| formula | space group | experiment | theory | result |
|---|---|---|---|---|
| SiSeBr | P2/m | - | r²SCAN+rVV10 | E_f -0.60 eV atom⁻¹ |
| Ca2LaCu4Ga2 | C2/m | - | DFT (r2SCAN) | R(450 nm) 51 %; R(550 nm) 61 %; R(633 nm) 64 %; R(650 nm) 65 % |
| TiVRhGa | F-43m | - | DFT (r2SCAN) | E_f -0.71 eV atom⁻¹ |
| SrGdO(BO3) | Pnma | - | DFT (r2SCAN) | energy offset ΔE to the next same-spin valence band 0.00 eV |
| Li₃GdAs₂ | P-3m1 | - | r²SCAN shifted to the HSE06 gap | ordinary refractive index at 589 nm 4.65; refractive index n in the crystallographic c direction at λ = 589 nm 3.68 |
| MnPaPu₂O₈ | Cmm2 | - | r²SCAN+U | minimum Pu–O interatomic distance 2.11 angstrom; minimum Pa–O interatomic distance 2.15 angstrom; minimum Mn–O interatomic distance 2.20 angstrom |
| NaCrAsO | Pmma | - | DFT (r2SCAN) | average interband ε₂ between 800 and 2500 nm 7.3 |
| Rb₂C₃O₃N₃H | Cmcm | - | DFT (r2SCAN) | energy separation between the two highest valence bands 0.00 eV |
| TaNbSe₄ | P-6m2 | - | r²SCAN+rVV10 | wavelength at the reflectance minimum 610 nm; R_min at the reflectivity dip 30 % |
| Fe₂Ni₉Rh | P4/mmm | - | DFT (r2SCAN) | magnetic moment at the Fe site 3.18 μB; magnetic moment at the Rh site 0.86 μB |
| BaLaCuO₃ | Cmcm | - | r²SCAN shifted to the HSE06 gap | direct-transition absorption onset at α = 1 × 10⁴ cm⁻¹ 3.96 eV; calculated excess of the optical onset over the energy gap 0.18 eV; direct-transition absorption onset at α = 10 × 10⁴ cm⁻¹ 4.47 eV; coefficient of direct absorption for 589 nm light 0.00 per μm; η_max of an ideal 0.5 μm thick solar cell (direct transitions only) 0.1 % |
| A-type Pr₂O₃ | P-3m1 | Pr2O3 (P321): volume = 15.40 Å³/atom (diffraction) | DFT (r2SCAN) | V/N 16.0 Å3/atom |
| Fr₂LiMnO₄ | Cmc2₁ | - | r²SCAN+U | V/N 19.6 Å3/atom |
| V₃Fe₃C | Fd-3m | - | DFT (r2SCAN) | V-site V_zz -4.38 ×10²¹ V/m²; EFG asymmetry (V) 0.56; abs(C_Q) for V 5.51 MHz; V NQR frequency ν_NQR (highest line) 1.14 MHz; C-site V_zz -0.02 ×10²¹ V/m² |
| LaCo₂C₂ | I4/mmm | - | DFT (r2SCAN) | N(E_F) 0.42 per eV per atom |
| La₃Pt₂Ge₄ | C2/m | - | DFT (r2SCAN) | incompressibility 92 GPa |